DFT results

compound	space group	system	experimental value	functional	remark	volume [Å³ per atom]
ScMnSi	P4/nmm	-	-	DFT (PBEsol)	-	16
CH$_{4}$N$_{2}$O	Pnma	pressurized to 2 GPa	-	DFT-LDA	-	7
CsCl-type SrS	-	pressurized to 3 GPa	SrS (Fm-3m) at ambient pressure: volume = 27.26 Å³/atom (diffraction)	SevenNet-l3i5 (machine-learned potential)	-	23
FeRh$_{3}$Ni$_{3}$	I4mm	-	-	HSE06 hybrid DFT	doubtful: the cell isn't fully relaxed	13
Mg$_{2}$PdCu$_{3}$	R-3m	-	-	EAM (force field)	-	16
BeCd$_{2}$HgS$_{4}$	I-42m	-	-	DFT (PBEsol)	-	22
LaYNi$_{4}$Ga$_{2}$	P-6m2	-	-	HSE12s	-	17
GeC	P63/mmc	-	-	r2SCAN+rVV10	-	16
In3B4N6As	R3m	-	-	DFT (PBEsol)	-	11
WC-type ZrSe	-	-	-	r2SCAN meta-GGA	-	20
Mg$_{2}$MoInO$_{6}$	R3	-1% equibiaxial strain in (0001)	-	r2SCAN meta-GGA	-	11
Fe$_{2}$Pd$_{3}$Ni$_{3}$	Pmmm	-1% equibiaxial strain in (001)	-	EAM (force field)	-	13
Na$_{2}$CdBr$_{4}$	Cmmm	-2.25% uniaxial strain parallel to [001]	-	DFT (PBEsol)	-	29
PdPt5	C2/m	-1.5% uniaxial strain along [010]	-	DFT (PBEsol)	-	15
SrO2	I4/mmm	-	volume = 13.76 Å³/atom (diffraction)	MACE-MPA-0 (machine-learned potential)	-	15
C$_{6}$H$_{8}$Cl$_{2}$N$_{2}$Pd	P2/c	-1% equibiaxial strain in (010)	unstrained C6H8Cl2N2Pd (P2/c): volume = 11.60 Å³/atom (296 K, diffraction)	r2SCAN+rVV10	-	11